DFT results

- monoclinic zirconium niobium oxide Zr6Nb2O17 (space group C2): hybrid DFT (HSE06) computed band gap 4.5 eV
- double perovskite O6Sr2TeZn (space group I4/m): hybrid DFT (HSE06) computed band gap 3.5 eV; vs experimental value: O6Sr2TeZn (C2/m): band gap 4.14 eV (powder, 298 K, diffuse reflectance)
- orthorhombic rubidium scandium fluoride RbSc2F7 (space group Cmmm): hybrid DFT (HSE06) computed band gap 8.3 eV
- Mn2FeAsO6 (space group P21/c): DFT (r2SCAN) computed band gap 0.3 eV
- orthorhombic rubidium indium telluride RbInTe (space group Pnma): hybrid DFT (HSE06) computed band gap 1.3 eV
- trigonal manganese platinum selenide MnPt2Se6 (space group P-31m): hybrid DFT (HSE06) computed band gap 0.5 eV
- HgWO4 (space group C2/c): hybrid DFT (HSE06) computed band gap 3.7 eV
- perovskite H3KMg: hybrid DFT (HSE06) computed band gap 3.6 eV
- Pu2C3-type C3La2, spin-paired calculation: r2SCAN+rVV10 computed band gap 0.0 eV; vs experimental value: C3La2 (I-43d): band gap 0 eV (a metal, no gap)
- tetragonal Rh2FeSn intermetallic (space group I4/mmm): DFT (r2SCAN) computed band gap 0.0 eV
- tetragonal zirconium titanium oxide Zr3TiO8 (space group I-42m): evGW0 computed band gap 5.9 eV
- trigonal barium magnesium antimonide BaMg2Sb2 (space group P-3m1): hybrid DFT (HSE06) computed band gap 1.4 eV
- RbAlSiO4 (space group Pna21): PBE0 computed band gap 6.9 eV
- perovskite CaO3Ru: DFT (r2SCAN) computed band gap 0.0 eV; vs experimental value: band gap 0 eV (a metal, no gap)
- triclinic lithium tungsten oxide Li3WO4 (space group P-1): DFT (r2SCAN) computed band gap 1.1 eV
- tetragonal Ba3Sn2 intermetallic (space group P4/mbm): hybrid DFT (HSE06) computed band gap 0.0 eV
- trigonal strontium magnesium tantalum oxide Sr3MgTa2O9 (space group P-3m1): hybrid DFT (HSE06) computed band gap 4.9 eV
- monoclinic Cs3Au intermetallic (space group C2/m): optB86b-vdW computed band gap 0.0 eV
- Ca2ZnN (space group Cmcm): DFT (r2SCAN) computed band gap 0.0 eV
- monoclinic gallium aluminum nitride Ga3AlN4 (space group Pm): GW (G₀W₀@HSE06) computed band gap 4.4 eV; vs experimental value: Ga3AlN4 (alloy, P63mc): band gap 3.95 eV (film, 106 nm, 300 K, spectroscopic ellipsometry)
- rhombohedral zinc chromium oxide Zn3Cr3O8 (space group R-3m): hybrid DFT (HSE06) computed band gap 0.3 eV
- Al2MgO4 spinel (space group Fd-3m): hybrid DFT (HSE06) computed band gap 7.2 eV
- cubic indium aluminum arsenide InAl3As4 (space group P-43m): DD-RSH-CAM with spin-orbit coupling computed band gap 2.2 eV
- orthorhombic AgAlSSe (space group Pmm2): hybrid DFT (HSE06) computed band gap 1.9 eV